compound	symmetry	case	measured	functional	remark	result
orthorhombic aluminum bismuth selenide (AlBiSe)	Pnma, #62	-	-	PET-OMat-S (machine-learned potential)	-	incompressibility 18 GPa
orthorhombic GaKOSe	Pmm2, #25	-	-	DFT-PBEsol	-	density of states within about 0.2 eV of the Fermi energy 0.208 states/eV per atom; mean Fermi velocity ⟨vF⟩ 3.885 10⁵ m/s
tetragonal sodium copper chloride (Na2CuCl3)	I4/mmm, #139	-	-	DFT (LDA)	-	calculated bandgap energy 0.98 eV
rhombohedral potassium indium oxide (KInO2)	R-3m, #166	-	-	MS-PBEl	-	calculated bandgap energy 2.45 eV
monoclinic CsHTe	P2_1/m, #11	at 2 GPa	-	DFT-HSE06	-	calculated minimum direct band gap 2.358 eV
monoclinic RbSeO2F	P2_1/m, #11	(001) in-plane biaxial strain of +0.8%	-	DFT-PBEsol	-	mh* (harmonic average over directions) 3.729 m₀; strain energy 0.106 meV atom⁻¹; average in-plane stress (tensile positive) 0.358 GPa
Pb3Hg2S4Se	I-4m2	-	-	DFT-PBEsol	-	calculated bandgap energy 0.70 eV
tetragonal nickel germanide (NiGe)	I4/mmm, #139	-	NiGe (Pnma): volume 13.40 Å³/atom (diffraction)	MACE-MPA-0 (machine-learned potential)	-	volume per atom 14.1 Å^3/atom
monoclinic bismuth selenide (Bi6Se5)	C2/m, #12	-	-	DFT-r2SCAN	-	density of states within about 0.4 eV of the Fermi energy 0.418 states/eV per atom
monoclinic indium gallium aluminum phosphide (In3Ga2AlP6)	Pm, #6	-	-	HSE06@PBE	-	calculated minimum direct band gap 1.896 eV
cubic Sc3Zn intermetallic	Pm-3m, #221	-	-	MACE-MPA-0 (machine-learned potential)	-	minimum optical phonon frequency ω_min at the Γ point (imaginary modes negative) 113.0 cm⁻¹
tetragonal Y5Cu4Al intermetallic	P4/mmm, #123	-	-	DFT-PBEsol	-	volume per atom 20.6 Å^3/atom
Föppl-structure LiO	-	ε = +1.5% along [1-100], all other strain components zero	-	AM05	-	electron band mass 0.89 m₀
trigonal NaGeBiTe3	P3m1, #156	-	-	DFT-PBEsol	-	electron band mass 0.16 m₀
tetragonal ScHfCoZn intermetallic	P4mm, #99	-	-	DFT-PBEsol	-	density of states within about 0.2 eV of the Fermi energy 0.811 states/eV per atom; mean Fermi velocity ⟨vF⟩ 3.076 10⁵ m/s; spin polarisation near the Fermi level -9.08 %; maximum atom-resolved spin moment 0.320 μ_B
hexagonal NaSnBi intermetallic	P6_3mc, #186	-	-	DFT-r2SCAN	doubtful: two programs disagree under PBEsol	length of lattice vector c 11.67 Å